DFT results

According to r2SCAN, WMo2N (Cmcm) has a density of 12.47 g/cc, an energy above the convex hull of competing phases of 62 meV/atom, an E_coh of 6.22 eV atom⁻¹ and a DOS at the Fermi level of 0.54 per eV per atom.
According to r²SCAN+rVV10, monoclinic MnS₆SiW (P2₁/c, monoclinic) has a ΔH_f of -0.80 eV atom⁻¹.
According to r²SCAN+U, dolerophanite (copper oxysulfate) has a bulk modulus of 82 GPa.
According to r²SCAN+U, orthorhombic MgO₆W₂ (Pmn2₁, orthorhombic) has a density of 7.78 g/cc and an energy above the convex hull of competing phases of 133 meV/atom.
Experiment gives AlPS4 (P222) a volume of 23.99 Å³/atom (diffraction). According to r²SCAN+rVV10, tetragonal aluminum thiophosphate (P4̄2c, tetragonal) has a cell volume per atom of 24.1 A^3/atom.
According to r2SCAN, orthorhombic Ag₂BGaO₄ (Cmc2₁, orthorhombic) has a cell volume per atom of 11.2 A^3/atom.
As measured, Gd2SiO5 (P21/c) has a band gap of 5.95 eV. According to HSE06, X1-gadolinium oxyorthosilicate has a theoretical band gap of 6.50 eV.
At the r2SCAN level, tetragonal Rh₂V₃ (I4/mmm, tetragonal) shows a net magnetic moment μ of 0.00 μB per atom.
According to r²SCAN+U, orthorhombic FeO₁₂Ti₅ (F222, orthorhombic) has a ΔH_f of -2.93 eV atom⁻¹.
At the PBEsol+DMFT at 600 K with a fixed double counting level, hexagonal BBeMn₆Nb₆Si₄ (P6̄2m, hexagonal) (double counting: fixed, bands: pbesol, kelvin: 600) shows a magnetic-ion character at the poorer band edge in DMFT, set to 0 if gapless or if a wide band determines the gap of 0.00 %.
According to r²SCAN+U, tetragonal F₄PtTi (P4/nmm, tetragonal) has a density of 5.49 g/cc, an energy above the convex hull of competing phases of 350 meV/atom and a DOS at the Fermi level of 0.28 per eV per atom.
According to r2SCAN, orthorhombic CoGa₂Pr (Cmmm, orthorhombic) (remark: 4f moments left out) has a net magnetic moment μ of 0.00 μB per atom.